CaV3O7 [Pnma] / r2SCAN+U / largest atomic moment 0.71 μB / magnetisation 0.00 T / lead of parallel spins over the best other order -1 meV per magnetic atom
monoclinic V6C5 [C2/m] / r2SCAN / volume 9.7 Å³ per atom; vs lab value: V6C5 (P3112): volume 9.79 Å³/atom (diffraction)
Lu2 O3 [Pnma, no. 62], NSP calculation / PBE / volume 13.5 Å³ per atom; vs lab value: Lu2 O3 (I213): volume 13.94 Å³/atom (diffraction)
Mg5 Tl3 Tm1 [Amm2, no. 38] / r2SCAN / density 7.02 g/cm³ / states at Fermi level 0.414 per eV per atom
As1 F1 K2 Mn1 [P4/nmm, no. 129] / r2SCAN / magnetic moment 0.00 μB per atom
Fe1 Na1 O3 [Pm-3m, no. 221] / r2SCAN+U / formation energy -1.23 eV per atom
N6 Sr1 [Fd-3m, no. 227] / HSE06 / calculated band gap 5.59 eV
eitelite Na2Mg(CO3)2 / r2SCAN+rVV10 / shear modulus 43 GPa / Young's modulus 110 GPa
Ce2 N2 Ni1 [I4/mmm, no. 139] / r2SCAN / shear modulus 68.6 GPa / Young's modulus 177 GPa
Hg1 Po3 Th1 [Cmcm, no. 63] / r2SCAN+rVV10 / volume 34.8 Å³ per atom
P2 Si1 Zn1 [Pna2_1, no. 33] / HSEsol / calculated least direct gap 2.12 eV / density 3.45 g/cm³ / energy above competing phases 6 meV/atom; vs lab value: P2 Si1 Zn1 (I-42d): smallest direct gap 3.03 eV (80 K, thermoreflection), density 3.39 g/cm³ (X-ray)
Na2 O12 P4 Sn1 [P4/n, no. 85] / DD-r2SCANH with spin-orbit coupling / calculated band gap 7.17 eV